| formula | symmetry | theory | remark | result | observed |
|---|---|---|---|---|---|
| TbVO4 | I41/amd | HSEsol | 4f levels left out | calculated band gap 4.58 eV | - |
| titanium tetrabromide | Pa-3 | revPBE | it relaxed far from the starting structure | volume 77.7 Å³ per atom | volume = 35.67 Å³/atom (diffraction) |
| YGa2 | P6/mmm | r2SCAN meta-GGA | - | cohesive energy 4.04 eV per atom | - |
| B2 ruthenium aluminide | Pm-3m | RPBE | - | lattice constant a 3.021 Å | a = 2.992 Å (diffraction) |
| CeB6 | Pm-3m | DFT-LDA | - | spin moment of Ce 0.46 μB | ordered moment = 0.7 μB (CaB6 type, for Ce, 1.3 K) |
| MnIrSn | F-43m | rev-vdW-DF2 | - | formation energy -0.08 eV per atom | - |
| 2H-WSe2 | P63/mmc | HSE06+D3 | - | calculated least direct gap 2.13 eV | smallest direct gap = 1.73 eV (2H) |
| GdRh2Si2 | I4/mmm | HSE06+D3 | - | spin moment of Gd 7.14 μB | - |
| LaCuOTe | P4/nmm | rVV10 | - | formation energy -1.94 eV per atom | - |
| disilicon dinitride oxide | Cmc21 | vdW-DF3-opt2 | - | bulk modulus 114 GPa | - |
| K3Mo10O30 | C2/m | r2SCAN+D3 | - | net magnetic moment 0.00 μB per atom | - |
| thio-LISICON Li4GeS4 | - | HSEsol | - | calculated least direct gap 3.60 eV | band gap = 4.13 eV (orthorhombic) |